{"formula": "WCo2Ag", "sg": "P4/mmm", "case": "on the lattice of TaCo2Ag", "xc": "DFT (LDA)", "net moment [μB per atom]": 0.00}
{"formula": "rutile osmium dioxide", "case": "under an applied pressure of 10 GPa", "xc": "DFT-PBE", "volume [Å³ per atom]": 10.5, "expt.": "OsO2 (P42/mnm) at ambient pressure: volume 10.75 Å³/atom (diffraction)"}
{"formula": "L21 TiNi2Ga", "xc": "DFT (LDA)", "density of states within about 0.2 eV of the Fermi level [states/eV per atom]": 0.814, "mean Fermi velocity [10⁵ m/s]": 2.788, "shear modulus (Hill average) [GPa]": 59.94, "Young's modulus (Hill average) [GPa]": 163.9, "elastic constant C11 [GPa]": 238.6, "elastic constant C12 [GPa]": 188.7}
{"formula": "Cd2HgS3", "sg": "P3m1", "xc": "PET-OMAD-S (machine-learned potential)", "volume [Å³ per atom]": 24.9}